DFT results

CuPt-ordered In2SbAs [R3m], (11-20) surface, 8.9 Å film by PET-MAD-S 1.6 (machine-learned potential) -> surface formation energy 0.47 J m-2
Cd₄O₃S [P4̄3m] by SevenNet-l3i5 (machine-learned potential) -> E_form -0.87 eV/atom
Ba₃Ge₂ [P4₃2₁2] by PBEsol -> calculated electronic band gap 0.37 eV
AlGaInO₆Sc [Cm] by MACE-MPA-0 (machine-learned potential) -> Voigt–Reuss–Hill shear modulus 65.29 GPa, Hill Young's modulus E_H 169.4 GPa, ω_max(Γ) of the simulation cell 708.8 1/cm, ν (Hill average) 0.297, longitudinal sound velocity v_l (polycrystalline) 6.858 km/s, polycrystalline transverse sound velocity 3.684 km/s
ordered Cd₀.₅Hg₀.₂₅Zn₀.₂₅Te [I4̄] by PBE -> calculated largest energy gap near the Fermi level 0.275 eV, calculated E_gap (HOMO-LUMO) 0.275 eV
In2GaP3 [P3m1], (11-20) surface, 8.1 Å film by PBE+D3 -> calculated electronic band gap 1.38 eV
InN₃ScY [P3m1], Pb incorporated on the Y sublattice, 1 out of 4 by PBEsol -> a-axis length 3.323 angstrom, lattice constant c 8.027 angstrom, ⟨d⟩ from the doped site to its 6 NNs 2.453 angstrom, relative change in volume per atom 1.016 %
BaO₆PbTi₂ [I4mm], N incorporated on the O sublattice (next to 1 Ti), 1 out of 18 by PBE -> substitutional energy 5.14 eV
Cu₂Mn(0001) surface [P3̄m1], 18.7 Å slab by LDA (remark: doubtful) -> density of states within about 0.2 eV of the Fermi energy 1.083 states/eV per atom
ordered Mg₀.₇₅Zn₀.₂₅O [Pm3̄m], Cu incorporated on the Mg sublattice, 1 out of 12 by PBEsol -> substitutional energy 5.11 eV
AsCuGe [F4̄3m], neutral As on the Cu site, relative to the pure elements, supercell of 24 atoms by LDA -> energy of formation 1.38 eV
3R-MoSSe, two-dimensional crystal, layer number N = 1 by LDA -> energy of cleavage 0.30 J m-2
ordered In₀.₅Ga₀.₅S₀.₅Se₀.₅ [P3m1], neutral Se on the S site (next to 3 In), relative to the pure elements, supercell of 32 atoms by PBE+D3 (remark: doubtful: it includes the strain energy of another functional's geometry) -> energy of formation 0.31 eV
HgSnTa₆ [Pm3̄] by SevenNet-l3i5 (machine-learned potential) -> bulk modulus 186 GPa
Mg2Zn3Te5 [Cm], Bi substituting for Zn (site 3 of 3), 1 in 9 by PBEsol (remark: doubtful) -> substitutional energy 1.98 eV
Pb2Sn2Se3S, sheet by PBEsol (remark: doubtful: the cell and its end members may not have kept one structure) -> alloy formation energy referenced to the corresponding PbSnS₂ and PbSnSe₂ sheets 15.12 meV per atom
ordered Zn₀.₂₅Cd₀.₇₅Se₀.₅S₀.₂₅Te₀.₂₅ [Pm] by PBEsol+D3(BJ) (remark: doubtful: it includes the strain energy of another functional's geometry) -> E_form -0.47 eV/atom
Cs₃I₉PbSn₂ [P3̄m1] by r²SCAN -> electron band mass 0.13 m0
AsBiF₁₀ [P4/m] by SevenNet-0+D3(BJ) (machine-learned potential) -> E_form -1.83 eV/atom
Pt, neutral vacancy, 27-atom supercell by r²SCAN -> average outward movement of the atoms coordinating the defect site -0.066 angstrom, largest host-atom relaxation distance 0.066 angstrom
wurtzite AsGa(112̄0) surface [P6₃mc], 8.1 Å slab by PBE -> CBM depth below vacuum 3.81 eV [expt.: AsGa (F-43m): electron affinity 4.07 eV (p-type)]
L12 AlFe₃(111) surface [Pm3̄m], 8.3 Å slab by PBEsol -> WF 4.92 eV
Co₃Fe [Pm3̄m] by EAM (force field) -> average volume per atom 11.3 Å3/atom
A-type La₂O₃, neutral O vacancy (6-fold site), 30-atom supercell by r²SCAN -> calculated largest energy gap near the Fermi level 3.248 eV, calculated E_gap (HOMO-LUMO) 0.691 eV [expt.: undoped La2O3 (P-3m1): band gap 5.5 eV (optical edge)]